First-principles data

According to HSEsol, the (110) surface of Hf3Mn2Pd (P4/mmm) (4.5 Å film) has a work function φ of 4.13 eV.
At the LAK level, HfZnN2 (R-3m) shows a calculated lowest direct bandgap of 2.675 eV.
At the MACE-MPA-0 (machine-learned potential) level, the ZnTaTi2(110) surface (P4/mmm) (film 4.5 angstroms in thickness) shows a surface energy of 1.73 J/m2.
At the hybrid DFT (HSE06) level, Rh2Co3Ni (C2/m) shows an average DOS within approximately ±0.4 eV of the Fermi level of 0.340 states/eV per atom, a spin polarisation in the vicinity of the Fermi level of -27.01 % and a max. atomic spin moment m_s of 2.309 μB.
At the hybrid DFT (HSE06) level, La3GeS2 (P-3m1) shows an average DOS within approximately ±0.2 eV of the Fermi level of 0.317 states/eV per atom.
According to MS2, cubic RuSrO3 has a net spin moment of 0.40 μ_B/atom. When RuSrO3 (orthorhombic distorted perovskite (GdFeO3 type), Pnma) is measured, the saturation moment per atom is 0.28 μB (high-field magnetization).
At the DFT (LDA) level, RbMg4Bi3 (P4/mmm) shows a calculated maximum bandgap in the neighbourhood of the Fermi energy of 0.367 eV and a calculated E_LUMO − E_HOMO of 0.367 eV.
According to DFT (r2SCAN), CoCu5Pd3 (Imm2) has an average DOS within approximately ±0.4 eV of the Fermi level of 0.447 states/eV per atom, a spin polarisation in the vicinity of the Fermi level of -33.66 % and a max. atomic spin moment m_s of 2.172 μB.
According to r²SCAN+D4, a neutral boron-on-antimony antisite defect in B4PAs2Sb (R3m) (32-site supercell, all Δμ = 0 relative to the elemental phases) has a formation energy of 0.99 eV.
At the DFT-PBEsol level, the FeFr3F6(110) surface (Fm-3m) (film 10.1 angstroms in thickness) shows a calculated E_g of 1.17 eV.
At the r²SCAN-L level, BaCaCoNaN (Imma) (remark: doubtful: it includes the strain energy of another functional's geometry) shows a formation energy of -0.16 eV/atom.
At the BEEF-vdW level, boron incorporated on the carbon sublattice in CaLa2CBi (P4/mmm) (25% B-doped) shows an average DOS within approximately ±0.4 eV of the Fermi level of 0.593 states/eV per atom.
At the PET-OMat-S (machine-learned potential) level, Ru2RhNi2Al5 (P4mm) shows a mean atomic volume of 13.0 Å³/atom.
At the hybrid DFT (HSE06) level, the (11-20) surface of CoAg3Cu2 (P3m1) (6.8 Å film) shows a calculated E_g of 0.00 eV.
According to DFT (LDA), a neutral interstitial hydrogen atom in CrTi5C2N4 (P1) (24-site supercell, all Δμ = 0 relative to the elemental phases) (remark: doubtful: it includes the strain energy of another functional's geometry) has a formation energy of 1.04 eV.
At the DFT (r2SCAN) level, the Co2B(100) surface (I4/mcm) (film 9.8 angstroms in thickness) (remark: doubtful) shows a work function φ of 4.04 eV.